Simulation summary

matlockite-type BaClF in P4/nmm by AM05 -> longitudinal speed of sound 3.85 km/s, transverse speed of sound 2.03 km/s, Debye temperature 237 K
Sr in Fm-3m by vdW-DF2 -> longitudinal speed of sound 2.85 km/s, transverse speed of sound 1.62 km/s, Debye temperature 131 K [measured: longitudinal speed of sound 2.7 km/s, transverse speed of sound 1.52 km/s, Debye temperature 147 K (compiled low-temperature limit)]
chalcopyrite CuGaSe2 in I-42d by LDA -> longitudinal speed of sound 4.59 km/s, transverse speed of sound 2.40 km/s, Debye temperature 287 K [measured: Debye temperature 262 K (chalcopyrite, calorimetric, 0 K value, low-temperature specific heat)]
Pt in Fm-3m by rVV10 -> longitudinal speed of sound 3.80 km/s, transverse speed of sound 1.51 km/s, Debye temperature 201 K [measured: longitudinal speed of sound 4152 m/s, or 4.152 km/s (polycrystal), transverse speed of sound 1.67 km/s (polycrystal, 293 K), Debye temperature 230 K (moderate-temperature value)]
AlB2-type MgB2 in P6/mmm by BLYP -> longitudinal speed of sound 10.5 km/s, transverse speed of sound 6.46 km/s, Debye temperature 958 K [measured: Debye temperature 1050 K (fitted between 20 and 50 K, from the heat capacity's T³ term, on a powder)]
berthierite (FeSb2S4) in Pnma by BLYP (remark: it relaxed far from the starting structure) -> longitudinal speed of sound 2.27 km/s, transverse speed of sound 1.40 km/s, Debye temperature 121 K [measured: Debye temperature 247 K (orthorhombic berthierite, ceramic, calorimetric, heat capacity below 6 K)]
FeGa3 in P4_2/mnm by r²SCAN+D4 -> longitudinal speed of sound 5.61 km/s, transverse speed of sound 3.29 km/s, Debye temperature 434 K [measured: Debye temperature 382 K (single crystal, calorimetric, T^3 term of heat capacity below 3 K)]
ZrSiS in P4/nmm by r2SCAN -> longitudinal speed of sound 7.26 km/s, transverse speed of sound 4.38 km/s, Debye temperature 557 K
chalcopyrite ZnSnAs2 by LAK -> longitudinal speed of sound 4.49 km/s, transverse speed of sound 2.63 km/s, Debye temperature 288 K [measured: transverse speed of sound 2.49 km/s, Debye temperature 271 K (chalcopyrite)]
pyrochlore Nd2Zr2O7 by rev-vdW-DF2 -> longitudinal speed of sound 6.75 km/s, transverse speed of sound 3.78 km/s, Debye temperature 520 K [measured: Debye temperature 514 K (pyrochlore, powder, calorimetric, heat capacity)]
rocksalt AgCl by r2SCAN -> longitudinal speed of sound 3.35 km/s, transverse speed of sound 1.23 km/s, Debye temperature 148 K [measured: longitudinal speed of sound 3.114 km/s (rock salt, 295 K, Hill average of single-crystal elastic constants, ultrasonic pulse), transverse speed of sound 1.206 km/s (rock salt, 300 K, Hill average of single-crystal constants, ultrasonic pulse), Debye temperature 183 K (298 K, calorimetric, fitted to room-temperature data)]
hcp Hf in P63/mmc by OFR2 -> longitudinal speed of sound 3.79 km/s, transverse speed of sound 2.11 km/s, Debye temperature 251 K [measured: longitudinal speed of sound 3.67 km/s (298 K), transverse speed of sound 2000 m/s (hcp), Debye temperature 254 K]